We ran PBEsol on a (11-20) surface slab of SrCd2Sb2 (with a thickness of about 9 Å) and found that its ionization potential is 3.97 eV. We ran PBEsol+D3 on a sheet of CdCl2 in R-3m (4 layers) and found that its ionization potential is 8.05 eV. We ran r2SCAN on a (010) surface slab of KO3Cl (with a thickness of about 11 Å) and found that its ionization potential is 7.08 eV. When the (111) face of cuprite (Cu2O) (9.9 Å thick film) is calculated with HSE06, the ionization potential is 5.73 eV. As measured, it has an ionisation energy of 5.62 eV (cuprite, simple cubic, (111) face, 300 K, photoemission with 6 eV laser light). When the (11-20) surface of Al2CS in R3m (5.2 Å film) is calculated with HSE06 (remark: doubtful: the step to a band edge, which was taken from another method's bands, may not hold here), the ionization potential is 4.85 eV. We ran HSE03 on a sheet of Bi2Te3 in R-3m (1 layer) and found that its ionization potential is 5.66 eV. Measurements on Bi2Te3 (R-3m) find an ionisation energy of 5.3 eV (photoemission threshold). When the (010) surface of HfZrO4 in Pmmn (5.3 Å film) is calculated with LDA, the ionization potential is 4.86 eV. We ran LDA on a sheet of PtPdSe2S2 in Pc (2 layers) and found that its ionization potential is 5.25 eV.